Simulation summary

formula	space group	case	method	remark	result	observed
La3Hg3Bi4	I-43d	-	r²SCAN	-	D(E) averaged from about 0.4 eV below to about 0.4 eV above EF 0.544 states/eV per atom	-
Ag3Ni	P4/mmm	-	PET-OMat-S (machine-learned potential)	-	E_f 0.13 eV/atom	-
Na2ZnGeTe4	I-4	at the lattice parameters of Na2ZnSnTe4	r²SCAN	-	reciprocal of the direction-averaged inverse hole effective mass 0.441 m₀	-
C4H12Br4FeP	F-43m	under 2 GPa	rVV10	-	magnetic moment 0.23 μB/atom	-
In2LaPt	Cmcm	at the lattice parameters of Mg2LaPt	BEEF-vdW	-	D(E) averaged from about 0.2 eV below to about 0.2 eV above EF 0.682 states/eV per atom	-
thortveitite-type dimanganese diphosphate	-	-	GGA-PBEsol	-	magnetic moment 0.91 μB/atom	-
In2Ga3Al2Sb7	R3m	-	PET-OMat-S (machine-learned potential)	-	c44 20.88 GPa; ν_VRH 0.264; empirical-model Hv 3.483 GPa; longitudinal wave speed cL in a polycrystal 3.793 km/s; polycrystalline transverse sound velocity 2.149 km/s; elastic Debye temperature θD 224.2 K	-
rubidium dibromoiodate	R-3m	-	r²SCAN	-	electron effective mass 0.90 m₀	-
SrMgCr2O8	I-4m2	-	CAM-B3LYP+SOC	-	V/N 13.5 Å^3/atom	-
BaSrMgGa2Sb4	Cm	-	GGA-PBEsol	-	theoretical Eg 0.00 eV	-
wolframite nickel tungsten oxide	-	under 2 GPa	GGA-PBEsol	-	V/N 10.3 Å^3/atom	NiWO4 (P2/c) at ambient pressure: volume = 10.65 Å³/atom (diffraction)
InGeS3	C2/m	under 1.5 GPa	evGW0@r2SCAN	-	theoretical minimum direct energy gap 2.327 eV	-
HfNi4Cd	F-43m	-	r2SCAN+rVV10	-	theoretical Eg 0.00 eV	-
LiAg2TaSe4	I-4	ε = -4.5% along [100], all other strain components zero	GGA-PBEsol	doubtful	reciprocal of the direction-averaged inverse hole effective mass 1.448 m₀	-
CoAg6Al	P4/mmm	-	GGA-PBEsol	-	theoretical density 9.723 g/cm3; mean nearest-neighbour (NN) spacing 2.788 Å; a-axis lattice constant 3.985 Å; c-axis length 7.887 Å; ⟨dNN⟩ (Ag site, 12-fold coordination) 2.808 Å	-
Cd5Hg2Se2Te5	R3m	-	SevenNet-l3i5+D3(BJ) (machine-learned potential)	-	B0 40 GPa	-
La2S2Te	R3m	-	optPBE-vdW	-	theoretical Eg 1.43 eV	-
GaAlNBi	Pmn2_1	(010) biaxial strain, ε∥ = +3.6%, ε⊥ = 0	HSE06+D3(BJ)	-	D(E) averaged from about 0.2 eV below to about 0.2 eV above EF 0.252 states/eV per atom	-
PbAs	P6_3/mmc	-	r²SCAN	-	D(E) averaged from about 0.2 eV below to about 0.2 eV above EF 0.400 states/eV per atom; average vF 7.063 10⁵ m/s	-
n-decane (C10H22)	-	-	HSE06+D3(BJ)	doubtful	reciprocal of the direction-averaged inverse hole effective mass 1.864 m₀	-
V6C3B	R3	-	r²SCAN	-	theoretical density 5.630 g/cm3; mean nearest-neighbour (NN) spacing 2.009 Å; a-axis lattice constant 5.114 Å; c-axis length 13.77 Å; ⟨dNN⟩ (B site, 6-fold coordination) 2.089 Å	-
TiNb2Ru4Al	R3m	R3m order with 50% unlike pairs	SG4	doubtful: it includes the strain energy of another functional's geometry	relative energy taking the R-3m atomic ordering with 100% unlike-species pairs as zero 10.03 meV per atom	-
CoTi3Cu4	P4mm	-	LDA	-	D(E) averaged from about 0.2 eV below to about 0.2 eV above EF 1.055 states/eV per atom	-
CoPtNi2Si4	I4mm	-	optB88-vdW	doubtful: it includes the strain energy of another functional's geometry	E_f -0.20 eV/atom	-